[DFT-r2SCAN] tetragonal O8Pa2ScY (P-42m): bulk elastic modulus = 186 GPa
[DFT-r2SCAN] monoclinic zinc titanium nitride (ZnTiN2) (Cc): bulk elastic modulus = 171 GPa
[DFT-r2SCAN] monoclinic Fe5GaMn2N8 (Cm): bulk elastic modulus = 167 GPa
[DFT-r2SCAN] monoclinic Mg2N3Nb (P2_1/c): bulk elastic modulus = 167 GPa
[DFT-r2SCAN] triclinic HfO8Zr3 (P-1): bulk elastic modulus = 193 GPa
[r2SCAN+rVV10] MnS2 (P42/nmc): bulk elastic modulus = 26 GPa; vs expt.: MnS2 (pyrite, Pa-3): bulk modulus = 65.9 GPa (powder, 300 K, synchrotron XRD in diamond anvil cell)
[DFT-r2SCAN] orthorhombic AgNa7Pd4Te8 (Pmn2_1): bulk elastic modulus = 30 GPa
[DFT-r2SCAN] β-palladium monohydride: bulk elastic modulus = 188 GPa; vs expt.: bulk modulus = 147 GPa (X-ray diffraction to 100 GPa)